Formula  Space group  Case  Functional  Remark  Result  experiment
Zr2PtNiSn2  R3m  neutral Ni-on-Sn antisite (10-fold site), 24-atom cell  DFT (PBEsol)  -  average nearest-neighbor outward relaxation at the defect site -0.036 Å; maximum atomic displacement in the host lattice 0.094 Å  -
AgAlS2  P3m1  -  HSE06@PBE  -  calculated band gap 2.86 eV  AgAlS2 (chalcopyrite, I-42d): band gap = 3.13 eV
Al5P2As2Sb  Imm2  neutral Sb self-interstitial (Sb_i), 30-site supercell  PBE0  doubtful: a missing or small moment may come from starting with too little spin, or none  calculated largest energy gap near the Fermi level 0.306 eV; calculated HOMO-LUMO gap 0.000 eV; net spin magnetization integrated over the cell 0.000 μB; maximum atom-resolved spin moment 0.000 μB  -
CdZnSeTe  P3m1  (11-20) surface, 8.7 Å film  PBE+D3(BJ)  -  electron affinity χ 3.95 eV  -
RuNiAl6  P-6m2  neutral Ni-on-Al antisite (next to 7 Al, 1 Ni and 3 Ru), 32-atom cell, from the pure elements  DFT-LDA  -  ΔE_f -1.04 eV  -
CdSr5O6  Pmmm  neutral Li interstitial (Li_i), 24 atoms per supercell, pure elements as reference  DFT (PBEsol)  -  ΔE_f 0.91 eV  -
BiSb3Se3Te3  Pm  neutral Bi self-interstitial (Bi_i), 40 atoms per supercell, pure elements as reference  PET-MAD-S 1.6+D3(BJ) (machine-learned potential)  -  ΔE_f 1.58 eV  -
HfCl4  P-1  neutral Cl vacancy defect (Vac_Cl) (2-fold site), 30-site supercell, μ_Cl at the Cl-rich limit  DFT-LDA  doubtful: it includes the strain energy of another functional's geometry  ΔE_f 4.80 eV  -
ordered Hf0.2Zr0.8O2  I4/m  Nb-for-Hf substitution (Nb_Hf), substituted fraction x = 1/4  DFT (PBE)  -  net spin magnetization integrated over the cell 1 μB  -
LuYSi2O7  C2  -  MACE-MPA-0 (machine-learned potential)  -  incompressibility 142 GPa  -
As2Sb2SeTe2S3  -  2D slab  revPBE  doubtful: the gap is so narrow that the bands may be crossed or inverted  calculated band gap 0.14 eV  -
SiAl2  P-3m1  (10-10) surface, 12.3 Å film  DFT (PBE)  -  mean density of states in a window of roughly ±0.2 eV centred on E_F 0.474 states/eV per atom  -
Ge4S2SeTe  Cm  -  DFT (PBEsol)  -  V/N 21.7 Å³ per atom  -
ZnHgBeTe3  Cm  -  r2SCAN meta-GGA  -  V/N 28.4 Å³ per atom  -
Pb4Pt  Ccce  (001) face, 10.0 Å thick layer  DFT (PBEsol)  -  avg. NN distance r_NN 2.775 Å; vertical distance between the film's topmost and bottommost nuclei 8.965 Å; closest atom–atom distance 2.715 Å  -
CdPbSSe  R3m  In-for-Pb substitution (In_Pb), substituted fraction x = 1/7  DFT (PBE)  doubtful: it includes the strain energy of another functional's geometry  substitution energy 0.63 eV  -
ZnCuSrGe2  I-4m2  (100) face, 6.3 Å thick layer  DFT-LDA  -  work function Φ 4.08 eV  -
L11 CuNi  -  (10-10) face, 5.0 Å thick layer  DFT (PBEsol)  -  avg. NN distance r_NN 2.406 Å; vertical distance between the film's topmost and bottommost nuclei 4.202 Å; closest atom–atom distance 2.357 Å  -
marcasite-type RuSb2  Pnnm  (100) surface, 6.0 Å film  DFT (PBE)  -  avg. NN distance r_NN 2.562 Å; vertical distance between the film's topmost and bottommost nuclei 5.216 Å; closest atom–atom distance 2.560 Å  -
cubic BaZrO3  Pm-3m  -  rigid-ion Morse (force field)  -  V/N 14.8 Å³ per atom  volume = 14.73 Å³/atom (diffraction)
Hf2Ge  I4/mcm  -  r2SCAN+rVV10  -  mean density of states in a window of roughly ±0.4 eV centred on E_F 0.367 states/eV per atom  -
TlBiSeTe  R3m  (11-20) surface, 8.7 Å film  HSEsol  -  electron affinity χ 3.67 eV  -
ordered GaAs0.5Sb0.5  P3m1  (11-20) face, 6.3 Å thick layer  DFT (PBE)  -  ionisation energy 5.02 eV  -
PdPt3Ge2Si2  Pm  -  DFT (PBEsol)  -  density 11.97 g cm⁻³; avg. NN distance r_NN 2.456 Å; a-axis length 5.709 Å; unit-cell parameter b 3.598 Å; lattice constant c 6.034 Å; angle between the a and c axes of the conventional cell 90.07 deg  -